- zinc-blende SiC, -3% uniaxial strain along [001]: DFT-LDA theoretical band gap 0.90 eV [experiment: unstrained SiC (β (cubic, diamond-type), F-43m): band gap = 2.2 eV]
- rock-salt CaO in Fm-3m: GGA-PBE hole mass (harmonic mean over directions) 0.859 m_e, shear modulus (Hill average) 74.47 GPa, Young's modulus (Hill average) 181.1 GPa, elastic constant C11 203.0 GPa, elastic constant C12 57.65 GPa [experiment: shear modulus = 76.1 GPa (lime, polycrystal, 298 K, 98% dense, ultrasonic interferometry), Young's modulus = 181 GPa (polycrystal, 273 K), C11 = 221.89 GPa (rock salt, 298 K, sound velocities), C12 = 62 GPa (200 K)]
- alpha-CaF₂: PBE+D3(BJ) theoretical band gap 7.46 eV [experiment: band gap = 12.6 eV]
- antifluorite Rb₂S in Fm-3m, at 2 GPa: revPBE+D3(BJ) theoretical smallest direct gap 2.936 eV
- WC-type NbN: r²SCAN (remark: without LO-TO splitting) highest zone-center phonon frequency 534 cm⁻¹
- K₂MgZnF₆ in Fm-3m: PET-OMAD-S (machine-learned potential) shear modulus (Hill average) 39.78 GPa, Young's modulus (Hill average) 101.3 GPa, highest zone-centre vibration of the computed cell 511.5 cm⁻¹, energy of mixing from KZnF3 and KMgF3 in the Pm-3m structure 2.437 meV/atom, Poisson's ratio (Hill average) 0.273, longitudinal speed of sound in a polycrystal 5.953 km/s
- In3AlN4 in P3m1: GW (G0W0 from PBE) theoretical smallest direct gap 0.715 eV
- fcc Cu, +1.6% biaxial strain in the (001) plane, other dimensions held: GGA-PBEsol resistivity from phonons at 300 K (in the basal plane) 1.831 μΩ cm, resistivity from phonons at 300 K (along c) 1.838 μΩ cm, electron-phonon coupling constant λ 0.127, electrons' mean free path at 300 K 37.47 nm [experiment: unstrained Cu (Fm-3m): electron–phonon coupling constant = 0.13 (average over Fermi surface); unstrained Cu (fcc, Fm-3m): resistivity = 1.7 μΩ cm (298 K), resistivity = 1.724 μΩ cm]
- AgAlO₂ in P6₃/mmc, at 8 GPa: PET-OMat-S (machine-learned potential) volume 10.8 Å³ per atom [experiment: AgAlO2 (P63/mmc) at ambient pressure: volume = 11.09 Å³/atom (diffraction)]
- rutile GeO₂: GW (G0W0 from PBEsol) theoretical band gap 3.65 eV [experiment: band gap = 4.68 eV (rutile)]
- Ti2InC in P63/mmc, at 10 GPa: r²SCAN resistivity at 300 K 9.9 μΩ cm [experiment: Ti2InC (P63/mmc) at ambient pressure: resistivity = 20 μΩ cm (300 K)]
- LiGaO2 in I41/amd: DFT-LDA (remark: doubtful: it includes the strain energy of another functional's geometry) formation energy -2.27 eV per atom
- WRe in Pm-3m: SevenNet-l3i5 (machine-learned potential) formation energy 0.04 eV per atom
- zinc-blende BeS in F-43m, +1.6% uniaxial strain along [111]: r²SCAN hole mass (harmonic mean over directions) 0.477 m_e, energy relative to the unstrained cell 2.224 meV/atom, uniaxial stress, positive in tension 3.101 GPa
- hcp Li: r²SCAN bulk modulus 13 GPa [experiment: Li (Im-3m): bulk modulus = 11.1 GPa (293 K)]
- Be2C in Fm-3m, +3% biaxial strain in the (001) plane: GW (G0W0 from PBE) theoretical smallest direct gap 4.664 eV
- rock-salt BaS in Fm-3m: GGA-PBEsol Poisson's ratio (Hill average) 0.265, longitudinal speed of sound in a polycrystal 4.277 km/s, transverse speed of sound in a polycrystal 2.420 km/s, elastic Debye temperature 253.1 K
- ZrSnO4 in I41/amd: GGA-PBEsol density 5.784 g/cm³, mean distance to the nearest neighbour 1.972 Å, lattice constant a 6.795 Å, lattice constant c 6.814 Å, mean distance from the Sn site to its 4 nearest neighbours 1.943 Å
- rock-salt CsH in Fm-3m: PET-OMAD-S (machine-learned potential) shear modulus (Hill average) 6.62 GPa, Young's modulus (Hill average) 16.06 GPa, elastic constant C11 24.29 GPa, elastic constant C12 1.84 GPa, elastic constant C44 4.58 GPa, Poisson's ratio (Hill average) 0.213
- Mg2Si in Fm-3m, -1.5% uniaxial strain along [001]: GGA-PBEsol density 2.037 g/cm³, mean distance to the nearest neighbour 2.728 Å, shortest distance from Mg to its first shell of neighbours 2.728 Å, longest distance from Mg to its first shell of neighbours 2.728 Å, mean transverse strain 0.277 % [experiment: unstrained Mg2Si (Fm-3m): density = 1.98 g/cm³ (300 K)]
- ordered Ta₀.₅Nb₀.₅Mo in P2/m: GGA-PBEsol density 11.85 g/cm³, mean distance to the nearest neighbour 2.741 Å, lattice constant a 2.802 Å, lattice constant b 4.455 Å, lattice constant c 5.304 Å, β of the conventional cell 99.51 °
- rock-salt HfC in Fm-3m, -1% biaxial strain in the (110) plane: r²SCAN density of states within about 0.2 eV of the Fermi level 0.124 states/eV per atom, Drude plasma energy (mean over directions) 3.650 eV, resistivity times mean free path, ρλ (mean over directions) 28.33 10⁻¹⁶ Ω m², energy relative to the unstrained cell 4.492 meV/atom, mean in-plane stress, positive in tension -5.870 GPa
- rock-salt ZrN in Fm-3m, -0.75% biaxial strain in the (001) plane: GGA-PBE resistivity times mean free path, ρλ (in the basal plane) 6.642 10⁻¹⁶ Ω m², resistivity times mean free path, ρλ (along c) 6.730 10⁻¹⁶ Ω m², energy relative to the unstrained cell 2.780 meV/atom, mean in-plane stress, positive in tension -4.656 GPa
- MoIr₃ in P-6m2: LDA (VWN) density of states within about 0.2 eV of the Fermi level 0.847 states/eV per atom, mean Fermi velocity 4.737 10⁵ m/s
- ordered PtGe₀.₅Si₀.₅ in P4mm: GGA-PBEsol density of states within about 0.2 eV of the Fermi level 0.156 states/eV per atom, mean Fermi velocity 8.011 10⁵ m/s, shear modulus (Hill average) 69.40 GPa, Young's modulus (Hill average) 184.9 GPa, Drude plasma energy (mean over directions) 4.570 eV, Drude plasma energy (in the basal plane) 4.640 eV
- rhombohedral Sb in R-3m, +1% biaxial strain in the (0001) plane: GGA-PBEsol strain normal to the (0001) plane -1.061 %
- Ca₂N in R-3m: GGA-PBEsol lattice constant a 3.557 Å, lattice constant c 19.03 Å, density 2.249 g/cm³, mean distance to the nearest neighbour 2.401 Å, shortest distance from Ca to its first shell of neighbours 2.401 Å, longest distance from Ca to its first shell of neighbours 2.401 Å [experiment: a = 3.627, c = 18.972 Å (298 K, diffraction)]
- rock-salt NbC in Fm-3m, -1.6% biaxial strain in the (001) plane: MEAM (force field) volume 11.6 Å³ per atom [experiment: unstrained NbC (Fm-3m): volume = 11.16 Å³/atom (diffraction)]
- B19 WIr in Pmma, +0.75% biaxial strain in the (001) plane: r²SCAN density of states within about 0.2 eV of the Fermi level 0.587 states/eV per atom, mean Fermi velocity 6.024 10⁵ m/s, Drude plasma energy (mean over directions) 6.614 eV, resistivity times mean free path, ρλ (mean over directions) 7.610 10⁻¹⁶ Ω m², energy relative to the unstrained cell 3.895 meV/atom, mean in-plane stress, positive in tension 5.528 GPa
- CuPt-ordered Ga₀.₅Al₀.₅As: LDA (VWN) theoretical band gap 0.69 eV
- TaVW₂ in P4/mmm: MACE-MPA-0 (machine-learned potential) formation energy -0.04 eV per atom
- ordered CdS₀.₅Se₀.₅ in P-4m2, +1% uniaxial strain along [001]: GGA-PBEsol (remark: without LO-TO splitting) highest zone-center phonon frequency 251 cm⁻¹